Computed values

We ran PET-OMat-S (machine-learned potential) on Co8 Nb1 Ta1 Ti2 (space group P3m1) and found that its bulk elastic modulus is 188 GPa.
We ran PBE0 on B3 N4 Sc1 (space group P3m1) and found that its theoretical band gap Eg is 3.38 eV.
We ran SevenNet-l3i5 (machine-learned potential) on MgHg2SnO5 (space group P3m1) (remark: doubtful: it includes the strain energy of another functional's geometry) and found that its formation energy is -0.92 eV atom⁻¹.
We ran PBEsol on Ge4 Li1 Rb3 (space group Pnma) (keeping the K3LiGe4 lattice) (remark: doubtful) and found that its hole conductivity effective mass (directional harmonic mean) is 0.618 m_e.
We ran LDA (VWN) on O6 Ta2 V1 (space group P4_2/mnm) (FM) and found that its maximum atom-resolved spin moment is 1.896 Bohr magnetons.
When B1 Li1 O2 (space group P2_1/c) (uniaxial [001] strain of -0.75%) is calculated with PBEsol, the strain energy is 0.181 meV atom⁻¹ and the σ (uniaxial, tension positive) is -0.301 GPa.
We ran LDA+U on Fe4 O5 (space group Cmcm) and found that its magnetic moment per atom is 2.00 μ_B/atom.
When hexagonal close-packed Na is calculated with r2SCAN, the volume is 37.8 Å^3/atom. Measurements on Na (P63/mmc) find a volume of 37.81 Å³/atom (5 K, diffraction).